Simulation summary

| compound | space group | system | experiment | method | remark | result |
|---|---|---|---|---|---|---|
| Cu8HfSi3S12 | P1 | - | - | B3LYP | - | calculated E_gap with SO coupling 2.68 eV; crystal density 4.11 g/cc; energy above the lowest-energy combination of other phases 21 meV/atom |
| monoclinic ZnBe2Se3 | Cc | - | - | r²SCAN+rVV10 | - | volume 19 Å³ per atom |
| tetragonal BaMg2Ge2 | I4/mmm | - | - | r2SCAN | - | lowest antisite pair formation energy 1.98 eV |
| double perovskite La2CoIrO6 (11-3) surface | - | - | - | r2SCAN | - | surface formation energy 1.3 J/m² |
| UNbC2 | R-3m | - | - | r2SCAN | - | magnetization M 0.0 Bohr magnetons per atom |
| monoclinic Fe5Co2 | C2/m | - | - | r2SCAN | - | volume 11 Å³ per atom |
| rhombohedral Mo3Se4 | R-3 | - | - | PBEsol | - | ΔE_f -0.5 eV/atom |
| TaWN | P4/nmm | - | - | r2SCAN | - | shear elastic modulus 191 GPa; elastic modulus (E) 484 GPa |
| eulytine (Bi4Si3O12) | - | - | static permittivity 13.7 (single crystal, dielectric measurement versus frequency) | r2SCAN | - | static ε_r 16 |
| scheelite-type NaIO4 | - | - | formation enthalpy -429.28 kJ/mol (298 K) | HSE06 | - | ΔE_f -0.5 eV/atom |
| tetragonal Bi2MgO6 | P42/mnm | - | - | r2SCAN | - | ΔE_f -1.4 eV/atom |
| Cd2Ti3O8 | P63mc | - | - | HSE06 | - | calculated band-gap energy 3.9 eV |
| Cs16CaHg7I8Br24 | Cm | - | - | HSEsol | - | magnetization M 0.0 Bohr magnetons per atom |
| tetragonal Cd2SnSe4 | I-4 | - | - | G0W0 with spin-orbit coupling | - | calculated band-gap energy 1.8 eV |
| orthorhombic La2Pd4Al3 | Cmce | - | - | r²SCAN+rVV10 | - | ΔE_f -0.9 eV/atom |
| rhombohedral Bi3InS6 | R3m | - | - | HSE06 | - | calculated band-gap energy 1.5 eV |
| tetragonal HfGeO4 | I41/amd | neutral point defect V_O, O-rich | - | HSE06 | - | defect formation enthalpy ΔH_f 3.9 eV |
| tetragonal Ti4NiAg (001) surface | P4/mmm | - | - | r2SCAN | - | work function 4.1 eV |
| tetragonal Be4Te3Se | P-4m2 | point defect Pb_Se | - | r²SCAN, against HSE06's band edges | - | depth of the donor charge transition level from the CBM 1.86 eV; acceptor CTL w.r.t. VBM 1.64 eV; deepest defect level measured from the nearest band edge 0.99 eV |
| monoclinic AgBiMo2O8 (110) surface | C2/m | - | - | DD-RSH-CAM, as a correction to r²SCAN+rVV10 | - | ionisation energy (DD-RSH-CAM) 7.51 eV; E_vac − E_CBM (DD-RSH-CAM) 3.88 eV |
| tetragonal Ta5Nb2 | I4/mmm | - | - | RPBE | −0.87 eV and −0.86 eV on other faces | RPBE adsorption energy of H -0.54 eV |
| NaGaTe2 | I4/mcm | - | - | HSEsol | - | ΔE_f -0.7 eV/atom |
| cubic MnPt6Cu (111) surface | Fm-3m | - | - | r2SCAN | - | E_ad (intact CH4, r2SCAN) -0.08 eV |
| monoclinic AgBi7Sb24Se48 | Cm | - | - | r²SCAN+rVV10 | - | crystal density 6.07 g/cc; energy above the lowest-energy combination of other phases 30 meV/atom; cohesive energy 3.01 eV/atom; density of states at the Fermi level 0.13 per eV per atom |
| trigonal Zr2NbC3 | P-3m1 | - | - | r2SCAN | - | area-weighted mean surface energy from the Wulff construction 1.568 J/m²; relative area of the most exposed facet family in the Wulff construction 100 %; flatness of the crystal's equilibrium form 1; elongation of the equilibrium morphology 1; Wulff shape sphericity Ψ 0.81; formation energy of a 5 nm nanoparticle -0.716 eV/atom |
| tetragonal ScVGe (001) surface | I4/mmm | - | - | r2SCAN | - | E_ad (intact H2, r2SCAN) -0.13 eV |
| orthorhombic SrYGa3O7 | Cmm2 | - | - | HSE06 | - | calculated band-gap energy 5.0 eV |
| tetragonal Sr4Bi2O | I4/mmm | - | - | r²SCAN+rVV10 | - | incompressibility 43 GPa |
| orthorhombic Sc3RuC4 | Immm | - | - | r2SCAN | - | elongation of the equilibrium morphology 1.07; flatness of the crystal's equilibrium form 1.2; area-weighted mean surface energy from the Wulff construction 1.778 J/m²; formation energy of a 5 nm nanoparticle -0.416 eV/atom; Wulff shape sphericity Ψ 0.89 |
| tetragonal SrSmAlO4 | I4mm | - | - | r²SCAN+rVV10 | - | crystal density 6.50 g/cc; energy above the lowest-energy combination of other phases -16 meV/atom |
| ScHfOs2 | Fm-3m | (110) surface | - | r2SCAN | - | work function 4.3 eV |
| monoclinic Bi2(SeO3)2(SeO4) | C2/c | point defect Sn_Bi | - | the study of a defect (r²SCAN, against HSE06's band edges) | - | E_f(defect) at E_F = (E_V + E_C)/2 for the most favorable chemical potentials 2.20 eV |